Simulation summary

Q: What does revTPSS give for Ba$_{4}$CuAuO$_{4}$Cl$_{2}$ [No. 12] (remark: doubtful)?
A: The hole mass (harmonic mean over directions) is 8.833 m_e.

Task: estimate the HSE06 result for Y₂ScNa₃O₆ [#12].
Answer: calculated band gap 6.05 eV

Q: What does PBEsol give for ordered K$_{0.5}$Na$_{1.5}$Te [No. 115]?
A: The long-wavelength refractive index (mean over directions) is 2.046.

Q: What does PET-OMAD-S (machine-learned potential) give for BeZnPb$_{2}$As$_{4}$ [No. 121]?
A: The bulk modulus is 56 GPa.

Q: What does HSE06 give for YZnSn2 [P4/nmm] (-0.5% biaxial strain in the (001) plane)?
A: The lowest optical phonon at the zone centre (negative if imaginary) is 60.15 cm⁻¹.

Q: What does PET-OMat-S (machine-learned potential) give for Ga$_{3}$Al$_{3}$Sb$_{4}$As$_{2}$ [No. 156]?
A: The bulk modulus is 51 GPa.

Q: What does HSE12 give for vanadium monoselenide [No. 62]?
A: The density of states within about 0.4 eV of the Fermi level is 0.362 states/eV per atom.

Task: estimate the PBEsol result for TlLiCa3O4 [Cm].
Answer: hole mass (harmonic mean over directions) 1.714 m_e, shear modulus (Hill average) 18.85 GPa, Young's modulus (Hill average) 51.01 GPa, Poisson's ratio (Hill average) 0.353 and longitudinal speed of sound in a polycrystal 4.258 km/s

Q: What does LDA give for RuNO2F6 [Cmmm] (at 6 GPa)?
A: The calculated band gap is 0.63 eV.

Task: estimate the OFR2 result for PtAg$_{3}$ [No. 221] (at 8 GPa).
Answer: calculated band gap 0.00 eV

Q: What does PBEsol give for IrPdCuGa [No. 216]?
A: The density of states within about 0.2 eV of the Fermi level is 0.356 states/eV per atom and the mean Fermi velocity is 5.598 10⁵ m/s.

Q: What does r2SCAN give for Sr$_{3}$NbSn$_{2}$O$_{9}$ [No. 164]?
A: The density is 6.065 g/cm³, the mean distance to the nearest neighbour is 2.193 Å, the lattice constant a is 5.758 Å, the lattice constant c is 7.030 Å and the mean distance from the Sr site to its 12 nearest neighbours is 2.876 Å.

Task: estimate the HSE06 result for CoNi$_{2}$Si$_{3}$P$_{6}$ [No. 5].
Answer: density of states within about 0.4 eV of the Fermi level 0.316 states/eV per atom, highest zone-centre vibration of the computed cell 551.7 cm⁻¹ and energy of mixing from NiSiP2 and CoSiP2 in the P-4m2 structure 6.050 meV/atom

Task: estimate the PBEsol result for AgBa$_{2}$Br$_{5}$ [No. 15].
Answer: formation energy -1.90 eV/atom

Task: estimate the HISS result for Nb$_{2}$W$_{3}$Mo$_{4}$ [No. 164] (+0.5% biaxial strain in the (0001) plane).
Answer: calculated band gap 0.00 eV

Q: What does MACE-MPA-0 (machine-learned potential) give for BSi$_{2}$As [No. 122] (+0.75% biaxial strain in the (001) plane)?
A: The volume is 16.3 Å³/atom.

Task: estimate the WC result for NbCoPdSi$_{2}$ [No. 119].
Answer: magnetic moment 0.08 μB/atom

Q: What does PBEsol give for molybdenum mononitride [No. 194]?
A: The volume is 9.8 Å³/atom.
In experiments on MoN (P63mc), the volume is 10.01 Å³/atom (diffraction).

Task: estimate the Stillinger-Weber (force field) result for ordered Zn$_{0.5}$Cd$_{0.5}$Se$_{0.25}$S$_{0.5}$Te$_{0.25}$ [No. 8].
Answer: transverse speed of sound in a polycrystal 2.559 km/s and elastic Debye temperature 290.0 K

Task: estimate the r2SCAN result for ordered InP$_{0.25}$As$_{0.75}$ [No. 25].
Answer: density 5.343 g/cm³, mean distance to the nearest neighbour 2.604 Å, lattice constant a 4.284 Å, lattice constant b 8.569 Å, lattice constant c 6.054 Å and mean distance from the In site to its 4 nearest neighbours 2.623 Å

Task: estimate the PBEsol result for Ti$_{3}$Ag [No. 223] (-2% biaxial strain in the (001) plane) (remark: without LO-TO splitting).
Answer: highest zone-center phonon 311 cm-1

Q: What does r2SCAN give for ordered Ba$_{0.8}$Ca$_{0.2}$O [No. 87]?
A: The calculated band gap is 2.57 eV.

Q: What does optB88-vdW give for TaMo2N3 [R32]?
A: The calculated band gap is 0.00 eV.

Task: estimate the r2SCAN result for Ti$_{2}$AgCuAl$_{2}$ [No. 187].
Answer: density 5.714 g/cm³, mean distance to the nearest neighbour 2.592 Å, lattice constant a 4.349 Å, lattice constant c 5.698 Å and mean distance from the Ag site to its 11 nearest neighbours 2.790 Å

Q: What does HSE06 give for TiRh$_{2}$Ge$_{2}$ [No. 139]?
A: The calculated band gap is 0.00 eV.

Task: estimate the r2SCAN result for ScZrN$_{2}$ [No. 123] (-1% uniaxial strain along [110]).
Answer: mean transverse strain 0.181 %

Task: estimate the LDA result for TaCo2Al [P4/mmm].
Answer: lowest optical phonon at the zone centre (negative if imaginary) 144.3 cm⁻¹

Task: estimate the PET-OMat-S (machine-learned potential) result for Ti$_{6}$Mn$_{4}$CoPd [No. 139].
Answer: formation energy -0.39 eV/atom

Q: What does LDA give for Si2GeSn [P3m1]?
A: The calculated band gap is 0.00 eV.

Task: estimate the r2SCAN result for quaternary Heusler MnFeCoSi.
Answer: largest spin moment on one atom 2.888 μB
Measurements on it find an ordered moment of 2.22 μB (polycrystal, for Mn, 295 K, XMCD sum rules).

Task: estimate the r2SCAN result for Nb$_{6}$Pt$_{3}$CuNi$_{2}$ [No. 12] (at 5 GPa).
Answer: lattice constant a 9.698 Å, lattice constant b 5.461 Å, lattice constant c 6.778 Å, density 12.25 g/cm³, mean distance to the nearest neighbour 2.722 Å and shortest distance from Ni to its first shell of neighbours 2.716 Å

Q: What does LDA give for Hf$_{3}$Si$_{5}$ [No. 189]?
A: The density of states within about 0.2 eV of the Fermi level is 0.482 states/eV per atom.